* Zr2N2O (space group #139): r2SCAN (remark: doubtful) hole eff. mass (directional harmonic avg.) 0.671 mₑ
* HgZnI4, sheet: HSE06@PBE calculated direct band gap 2.103 eV
* HfNbCN (space group R3m): PBE N(E) within ~0.2 eV of E_F 0.338 states/eV per atom, avg. Fermi velocity v_F 6.608 10⁵ m/s
* Li6O2ClBr (space group #123), (001) biaxial strain, ε = +2%: r2SCAN (remark: doubtful) hole eff. mass (directional harmonic avg.) 1.206 mₑ
* RuFe2Ni (space group P4/mmm), +2% uniaxial strain along [001]: CHGNet 0.3.0 (machine-learned potential) V/N 12.3 A^3/atom
* barium strontium titanium oxide BaSrTi2O6 (space group #99), -1.2% [100] uniaxial strain: r²SCAN+D3(BJ) (remark: without LO-TO splitting) ω_max(Γ) 777 cm^-1
* C49 TiSi2 (space group Cmcm): LDA V/N 13.7 A^3/atom [lab value: TiSi2 (Fddd): volume = 14.14 Å³/atom (diffraction)]
* γ-Si3N4 (space group #227): PBEsol+D3(BJ) (remark: doubtful: it includes the strain energy of another functional's geometry) formation enthalpy -1.24 eV atom⁻¹ [lab value: formation enthalpy = -776 kJ/mol (powder, oxide melt drop solution calorimetry)]